Simulation summary

When triclinic RbNbO₃ is calculated with r2SCAN, the calculated minimum direct band gap is 3.99 eV.

When orthorhombic BaCdS₂ (space group Pnma) is calculated with HSE06, the calculated band-gap energy is 2.78 eV.

When NiSnF6 (space group R-3) is calculated with PBE, the calculated minimum direct band gap is 1.54 eV.

We ran r2SCAN+rVV10 on monoclinic AlVI₆ (space group C2/m) and found that its E_form is -0.65 eV per atom.

We ran HSE06 on tetragonal RaBe₂N₂ (space group I4/mcm) and found that its E_form is -0.92 eV per atom.

When SrIn2As2 (space group R-3m) is calculated with PBE, the mass per unit volume is 5.28 g/cc, the E_hull (compound itself excluded from the hull) is -40 meV atom⁻¹, the crystal binding energy relative to isolated atoms is 3.06 eV per atom and the N(E_F) is 0.004 per eV per atom.

We ran r2SCAN+rVV10 on Cu2O3 (space group R-3c) and found that its mass per unit volume is 6.26 g/cc, its E_hull (compound itself excluded from the hull) is 54 meV atom⁻¹ and its crystal binding energy relative to isolated atoms is 3.98 eV per atom.

When NbV2O6 (space group P42/mnm) is calculated with r2SCAN, the E_form is -2.75 eV per atom.

When MgS (space group P63/mmc) is calculated with G₀W₀@r2SCAN, the smallest direct energy gap from single-shot GW with r²SCAN orbitals and eigenvalues is 4.91 eV and the offset of the smallest direct gap above the band gap in G0W0 starting from r2SCAN is 0.00 eV.

We ran HSEsol on orthorhombic Cs₂NaInP₂ (space group Ibam) and found that its calculated minimum direct band gap is 2.04 eV, its mass per unit volume is 4.25 g/cc and its E_hull (compound itself excluded from the hull) is -73 meV atom⁻¹.

We ran r2SCAN+U on NaMn2F6 (space group C2) and found that its magnetization M is 0.00 μ_B/atom.

We ran r2SCAN+rVV10 on LiGdF4 (space group I41/a) and found that its mass per unit volume is 5.44 g/cc, its E_hull (compound itself excluded from the hull) is 16 meV atom⁻¹ and its crystal binding energy relative to isolated atoms is 5.61 eV per atom.

We ran a learned potential, harmonic, on a structure that the potential relaxed and DFT didn't on monoclinic Li₂CdCl₄ (space group C2) and found that its minimum optical mode frequency at Γ from a machine-learning force field (MLFF, imaginary modes negative) is 52 cm^-1, its highest Γ-point phonon frequency without LO-TO splitting (machine-learning potential) is 433 cm^-1, its lowest phonon frequency at cell-doubling wavevectors from a machine-learning potential (negative if imaginary) is 16 cm^-1, its most negative phonon frequency (MLIP, 0 if no imaginary modes) is 0 cm^-1, its upper limit of the phonon spectrum predicted by an ML potential is 473 cm^-1 and its mean phonon frequency ⟨ω⟩ (MLIP) is 183 cm^-1.

When monoclinic CoB₂O₄ (space group Pc) is calculated with r2SCAN+U, the E_form is -2.26 eV per atom.

When rhombohedral TlCu₃S₈ (space group R3̄) is calculated with the RPA on formation and cohesion (on PBEsol's orbitals), the E_f (RPA) is -0.13 eV per atom and the atomisation energy per atom within the random phase approximation (RPA) is 2.90 eV per atom.

We ran r2SCAN on PbCdS2 (space group Cm) and found that its magnetization M is 0.00 μ_B/atom.

We ran r2SCAN on tetragonal Pt₂CoGa (space group P4/mmm) and found that its calculated band-gap energy is 0.00 eV.

When monoclinic CuVO₃ (space group C2/m) is calculated with r2SCAN, the mass per unit volume is 4.86 g/cc and the crystal binding energy relative to isolated atoms is 5.27 eV per atom.

We ran r2SCAN on rhombohedral ordered Cs₀.₅Na₁.₅ThF₆ (space group R3) and found that its E_form is -3.82 eV per atom.

We ran r2SCAN+rVV10 on tetragonal Tl₃BiCl₆ (space group P4₂/m) and found that its mass per unit volume is 5.92 g/cc, its E_hull (compound itself excluded from the hull) is 11 meV atom⁻¹ and its crystal binding energy relative to isolated atoms is 3.00 eV per atom.

When GeNCl (space group Pmn21) is calculated with r2SCAN+D4, the magnetization M is 0.00 μ_B/atom.

When cubic Ti₆IrGe (space group F4₁32) is calculated with r2SCAN, the magnetization M is 0.00 μ_B/atom.

When Li2SiO3 (space group C2/m) is calculated with PBE, the cell volume per atom is 7.8 Å³ per atom. Experimentally, Li2SiO3 (Cmc21) has a volume of 9.84 Å³/atom (diffraction).

We ran HSE06 on Hf3Ta2O11 (space group P21/c) and found that its cell volume per atom is 10.4 Å³ per atom.

We ran HSE06 on Cs4ZnSbCl3 (space group P4/nmm) and found that its calculated band-gap energy is 0.00 eV.

When triclinic SeOCl₂ (space group P1̄) is calculated with r2SCAN+D4, the magnetization M is 0.00 μ_B/atom.

We ran r2SCAN on cubic Ti₃SnH (space group Pm3̄m) and found that its E_form is -0.44 eV per atom.

We ran HSE06 on monoclinic TlSO₃F (space group P2₁/m) and found that its calculated minimum direct band gap is 6.20 eV.

We ran r2SCAN0 on TlCaHfF7 (space group Cmcm) and found that its cell volume per atom is 16.1 Å³ per atom.

When CaB2O4 (space group Pbcn) is calculated with G₀W₀@r2SCAN, before the exciton, the calculated G0W0 band gap without excitonic effects is 8.47 eV.

When orthorhombic HfCrB₄ (space group Pbam) is calculated with r2SCAN, the calculated band-gap energy is 0.00 eV.

When trigonal PbBiO₄ (space group P312) is calculated with r2SCAN, the mass per unit volume is 8.65 g/cc, the E_hull (compound itself excluded from the hull) is 97 meV atom⁻¹, the crystal binding energy relative to isolated atoms is 3.68 eV per atom and the N(E_F) is 0.28 per eV per atom.